Simulation summary

TM run on PtPS (P213) (remark: doubtful: it includes the strain energy of another functional's geometry) finished: formation energy = -0.42 eV per atom
r2SCAN run on alpha-UO3 (#164), (10-10) facet, 9.8 Å slab finished: specific surface energy = 0.74 J/m^2
rev-vdW-DF2 run on LaGa2Si2 (#164) finished: electronic density of states near the Fermi level (within about 0.2 eV) = 0.400 states/eV per atom
rev-vdW-DF2 run on Ti3Se5Te (P31m) finished: computed electronic band gap = 0.00 eV
PET-OMat-S (machine-learned potential) run on MgYSc4 (#123) finished: lowest zone-center optical phonon frequency (negative if imaginary) = 77.86 cm-1
r²SCAN+SOC run on Sc6MoAs2 (#189), (10-10) facet, 12.6 Å slab finished: specific surface energy = 1.04 J/m^2
r²SCAN+SOC run on BaPt3 (#166), (11-20) facet, 9.1 Å slab (remark: doubtful: it includes the strain energy of another functional's geometry) finished: specific surface energy = 1.34 J/m^2
HSE06 run on Pd2Ni2Zn3 (#166), (001) facet, 12.0 Å slab (remark: doubtful: it includes the strain energy of another functional's geometry) finished: specific surface energy = 1.60 J/m^2
PBEsol run on Ti2Pt, (100)-oriented film, about 8 Å thick, with copper in place of the outermost platinum finished: work function φ = 3.54 eV
GAM run on Sc3HfAl8 (#8) finished: electronic density of states near the Fermi level (within about 0.4 eV) = 0.472 states/eV per atom
LAK run on AgSnCl3 (#148) finished: computed electronic band gap = 3.17 eV
SCAN+rVV10 run on NbAsTe (C2/m) finished: electronic density of states near the Fermi level (within about 0.4 eV) = 0.580 states/eV per atom
r2SCAN run on alpha-Ga2O3 (#167), (0001) facet, 9.0 Å slab finished: ionization potential = 7.03 eV
r2SCAN run on SnSiGe2 (Pmc21), neutral Ge vacancy (site 1 of 2), 32-atom cell (remark: doubtful: the moment doesn't fit the electron count, so bands are partly filled on this k-mesh) finished: total magnetization of the cell = 0.751 μB, max. atomic spin moment ms = 0.237 μB
HSE06 run on NiBi2PtO6 (R3) finished: computed largest eigenvalue gap in the neighborhood of the Fermi level = 2.526 eV, computed E_LUMO − E_HOMO = 2.526 eV, max. atomic spin moment ms = 1.732 μB
PET-OMat-S (machine-learned potential) run on AuAg5Zn6 (Cmmm) finished: G_Hill = 19.37 GPa, VRH-averaged elastic modulus E = 54.14 GPa, Poisson's ratio from the Hill-averaged bulk and shear moduli = 0.398, longitudinal sound velocity vl (polycrystalline) = 3.433 km s⁻¹, vt (polycrystal) = 1.415 km s⁻¹, Debye temperature ΘD from the average sound velocity = 188.7 K
TASK run on monoclinic ZnAs2, Mn_Zn (site 1 of 2), 1/8 substitution finished: computed largest eigenvalue gap in the neighborhood of the Fermi level = 0.649 eV, computed E_LUMO − E_HOMO = 0.649 eV [experimental value: undoped ZnAs2 (P21/c): band gap = 0.92 eV]
HSE06+D3(BJ) run on BaP2O4H4 (Ccce), neutral H vacancy, 44-atom cell finished: computed largest eigenvalue gap in the neighborhood of the Fermi level = 2.865 eV, computed E_LUMO − E_HOMO = 2.865 eV, total magnetization of the cell = 1 μB, max. atomic spin moment ms = 0.111 μB
PET-MAD-S 1.6 (machine-learned potential) run on Rb2KAt3 (P-3m1) finished: lowest zone-center optical phonon frequency (negative if imaginary) = 27.77 cm-1
PBEsol run on rhombohedral Bi (R-3m), Y substituting for Bi, 1 in 32 finished: substitutional energy = -1.03 eV
PBEsol run on beta-Y2Si2O7 (C2/m) finished: G_Hill = 59.49 GPa, VRH-averaged elastic modulus E = 157.0 GPa, Poisson's ratio from the Hill-averaged bulk and shear moduli = 0.319, longitudinal sound velocity vl (polycrystalline) = 7.457 km s⁻¹, vt (polycrystal) = 3.842 km s⁻¹, Debye temperature ΘD from the average sound velocity = 545.3 K [experimental value: shear modulus = 65 GPa, Young's modulus = 170 GPa, Poisson's ratio = 0.32]
HSE06 run on Li2WO4-IV, (001) facet, 12.5 Å slab finished: electron affinity (EA) = 2.84 eV
PBEsol run on WIr2Rh (Amm2) finished: electronic density of states near the Fermi level (within about 0.4 eV) = 0.608 states/eV per atom
PET-OMAD-S (machine-learned potential) run on Hf3TiTa4Si4 (#38) finished: formation energy = -0.67 eV per atom
HSE06 run on YScGe2O7 (#5), Sc_Ge (q = 0), supercell of 33 atoms finished: computed largest eigenvalue gap in the neighborhood of the Fermi level = 4.064 eV, computed E_LUMO − E_HOMO = 1.810 eV, total magnetization of the cell = 1 μB, max. atomic spin moment ms = 0.726 μB
r2SCAN run on CrPd2Au (#123), W_Cr, 1/8 substitution finished: electronic density of states near the Fermi level (within about 0.4 eV) = 0.695 states/eV per atom, DOS spin polarization near EF = 69.22 %, total magnetization of the cell = 26.77 μB, max. atomic spin moment ms = 3.749 μB
HSE06 run on SrCa2ZnN (#47), K_Sr, 1/6 substitution finished: electronic density of states near the Fermi level (within about 0.4 eV) = 0.533 states/eV per atom
PBEsol run on In5P2Sb3, (010) film, about 9 Å thick (on the ordered crystal's own axes), with Ga for the outermost In finished: work function φ = 4.61 eV
r2SCAN run on CuHg2BSe2S2 (#1) finished: average volume per atom = 20.8 Å3/atom
PBEsol run on Sn2SbSe4 (#43), (100) facet, 10.4 Å slab finished: work function φ = 5.15 eV
vdW-DF2 run on BiSbS3 (#12), free-standing 2D crystal, layer number N = 1 finished: cleaving energy = 0.22 J/m^2
HSE06 run on Na3CoO2 (#136), Li_Na (11-fold site), 1/24 substitution finished: computed largest eigenvalue gap in the neighborhood of the Fermi level = 2.377 eV, computed E_LUMO − E_HOMO = 2.377 eV, total magnetization of the cell = 16 μB, max. atomic spin moment ms = 1.883 μB